With r²SCAN, we obtain for RhNiSi3Ge (space group Pm, monoclinic) an a-axis lattice constant of 6.796 angstrom, a cell length b of 3.951 angstrom, a lattice parameter c of 6.866 angstrom, a volumetric mass density of 6.074 g/cm³, a mean nearest-neighbour distance of 2.375 angstrom and an angle between the a and c axes of the conventional cell of 109.2 °.

With GGA-PBEsol, we obtain for Hf2Ga3 (space group Cmcm, orthorhombic) (+0.75% axial strain in the [010] direction) an a-axis lattice constant of 3.309 angstrom, a cell length b of 25.37 angstrom, a lattice parameter c of 4.167 angstrom, a volumetric mass density of 10.75 g/cm³, a mean nearest-neighbour distance of 2.621 angstrom and a shortest Hf nearest-neighbour distance of 2.802 angstrom.

With r²SCAN, we obtain for Hf4CoP (space group P4/mcc, tetragonal) (-1.5% axial strain in the [001] direction) an a-axis lattice constant of 6.315 angstrom, a lattice parameter c of 5.288 angstrom, a volumetric mass density of 12.66 g/cm³, a mean nearest-neighbour distance of 2.658 angstrom, a shortest Hf nearest-neighbour distance of 2.665 angstrom and a first-shell Hf bond distance (max.) of 3.409 angstrom.

With r²SCAN, we obtain for BaCu3O4 (space group Cmmm, orthorhombic) an a-axis lattice constant of 5.518 angstrom, a cell length b of 10.99 angstrom, a lattice parameter c of 3.945 angstrom, a volumetric mass density of 5.440 g/cm³, a mean nearest-neighbour distance of 2.032 angstrom and a shortest Ba nearest-neighbour distance of 2.807 angstrom. Measurements on BaCu3O4 (Cmmm) find a = 5.5, b = 10.98, c = 3.92 Å (diffraction, on the paper's own axes).

With HSE, we obtain for ordered Zn0.75Hg0.25S0.75Te0.125Se0.125 (space group Imm2, orthorhombic) (+1.6% biaxial strain parallel to (001)) an a-axis lattice constant of 8.134 angstrom, a cell length b of 8.156 angstrom, a lattice parameter c of 11.14 angstrom, a volumetric mass density of 5.356 g/cm³, a mean nearest-neighbour distance of 2.405 angstrom and a shortest Te nearest-neighbour distance of 2.602 angstrom.

With r2SCAN+D3(BJ), we obtain for C4H5N3O2 (space group P1, triclinic) (2 GPa) an a-axis lattice constant of 3.594 angstrom, a cell length b of 5.493 angstrom, a lattice parameter c of 6.140 angstrom, a volumetric mass density of 1.794 g/cm³, a mean nearest-neighbour distance of 1.169 angstrom and a shortest H nearest-neighbour distance of 1.077 angstrom. In the lab, C4H5N3O2 (P1) shows a = 3.898, b = 5.723, c = 6.267 Å (single crystal, 104.8 K, single-crystal X-ray diffraction, on the paper's own axes).

Calculations on Ca3GeO (space group Imma) with HSE yield an a-axis lattice constant of 6.666 angstrom, a cell length b of 9.429 angstrom, a lattice parameter c of 6.687 angstrom, a volumetric mass density of 3.301 g/cm³, a mean nearest-neighbour distance of 2.516 angstrom and a shortest Ca nearest-neighbour distance of 2.366 angstrom. Experiment gives Ca3GeO (Imma) a = 6.676, b = 9.441, c = 6.676 Å (single crystal, 100 K, single-crystal XRD, on the paper's own axes).

Calculations on Pb7SiC4 (space group P3m1, trigonal) (2 GPa) with r2SCAN+rVV10 yield an a-axis lattice constant of 3.570 angstrom, a lattice parameter c of 24.98 angstrom, a volumetric mass density of 9.198 g/cm³, a mean nearest-neighbour distance of 2.172 angstrom, a shortest C nearest-neighbour distance of 1.316 angstrom and a first-shell C bond distance (max.) of 2.272 angstrom.

Calculations on AuCuBi2O2Se2 (space group P-4m2, tetragonal) with r²SCAN yield an a-axis lattice constant of 3.928 angstrom, a lattice parameter c of 9.462 angstrom, a volumetric mass density of 9.877 g/cm³ and a mean nearest-neighbour distance of 2.506 angstrom.

With HSE, we obtain for ordered In0.6Al0.4P0.2Sb0.8 (space group C2, monoclinic) (+1.5% biaxial strain parallel to (001)) an a-axis lattice constant of 14.09 angstrom, a cell length b of 6.344 angstrom, a lattice parameter c of 9.821 angstrom, a volumetric mass density of 4.916 g/cm³, a mean nearest-neighbour distance of 2.605 angstrom and a shortest Sb nearest-neighbour distance of 2.685 angstrom.

With GGA-PBEsol, we obtain for KNdO2 (space group R-3m, rhombohedral) (+1.5% biaxial strain parallel to (10-10)) an a-axis lattice constant of 3.550 angstrom, a lattice parameter c of 18.77 angstrom, a volumetric mass density of 5.177 g/cm³, a mean nearest-neighbour distance of 2.473 angstrom, a shortest Nd nearest-neighbour distance of 2.358 angstrom and a first-shell Nd bond distance (max.) of 2.380 angstrom. Experimentally, unstrained KNdO2 (α-NaFeO2 type, R-3m) has a = 3.59, c = 18.65 Å (X-ray powder diffraction) and a density of 5.16 g/cm³ (X-ray density).

With r²SCAN, we obtain for ordered ScHf2.5Zr0.5N4 (space group I4/mmm, tetragonal) (-3% biaxial strain parallel to (110)) an a-axis lattice constant of 6.333 angstrom, a lattice parameter c of 8.760 angstrom, a volumetric mass density of 11.22 g/cm³, a mean nearest-neighbour distance of 2.183 angstrom, a shortest Sc nearest-neighbour distance of 2.190 angstrom and a first-shell Sc bond distance (max.) of 2.287 angstrom.